Task: estimate the DFT-PBEsol result for As1 Ga6 In6 P9 Sb2 in Pm.
Answer: volume per atom 24.1 Å3/atom

Task: estimate the revTPSS result for diamond cubic silicon in Fd3̄m.
Answer: volume per atom 20.1 Å3/atom
In the lab, it shows a volume of 20.02 Å³/atom (298 K, diffraction).

Task: estimate the DFT-PBEsol result for NaTh3 in Pm-3m.
Answer: volume per atom 30.3 Å3/atom

Task: estimate the DFT-PBEsol result for CrZrN2 in P4/mmm.
Answer: volume per atom 10.5 Å3/atom

Q: What does DFT-PBEsol give for Al1 N3 Sr3 in P6₃/m?
A: The volume per atom is 18.7 Å3/atom.

Q: What does MACE-MPA-0 (machine-learned potential) give for HfZrSi2 in Pmc21?
A: The volume per atom is 17.3 Å3/atom.

Q: What does revPBE give for fcc iron (remark: not the ground state)?
A: The volume per atom is 10.8 Å3/atom.
When it is measured, the volume is 11.89 Å³/atom (diffraction).

Q: What does MACE-MPA-0 (machine-learned potential) give for Cr1 Mo3 N6 Ti2 in P3̄1m?
A: The volume per atom is 9.7 Å3/atom.